Calculated properties

| Formula | Symmetry | System | Theory | Remark | Result | measured |
|---|---|---|---|---|---|---|
| rock-salt PbSe | - | geometry from r2SCAN plus rVV10 nonlocal correlation | G0W0@r2SCAN, plus r2SCAN's shift by spin-orbit coupling | - | computed band-gap energy 0.32 eV | band gap 0.28 eV (direct) |
| Ga1 K1 Se4 Sn1 | I222 | - | optB86b-vdW | - | lattice parameter a 6.476 angstrom; b-axis lattice constant 8.118 angstrom; unit-cell edge length c 8.131 angstrom | - |
| scheelite-type NaIO4 | I4_1/a | - | HSEsol | - | computed smallest direct gap 4.06 eV | - |
| H2 Mg7 O16 Si4 | C2 | - | revPBE | - | lattice parameter a 10.436 angstrom; b-axis lattice constant 11.827 angstrom; unit-cell edge length c 5.767 angstrom; angle between the a and c axes 126.40 degrees | - |
| Zr2SnC MAX phase | P63/mmc | - | GGA-PBEsol | - | B_0 140 GPa | - |
| inverse spinel NiFe2O4 | Imma | - | r2SCAN+rVV10 | without LO-TO splitting | ω_max(Γ) 681 cm^-1 | NiFe2O4 (alloy, Fd-3m): highest zone-centre phonon 705 cm⁻¹ (295 K, polarized Raman) |
| alpha-BiB3O6 | C2 | - | r²SCAN | - | second-order elastic constant C33 132 GPa; second-order elastic constant C44 14.4 GPa; second-order elastic constant C66 72.8 GPa | - |
| jeppeite (K2Ti6O13) | - | - | HSE06+D3 | - | computed band-gap energy 4.62 eV | band gap 3.5 eV (powder) |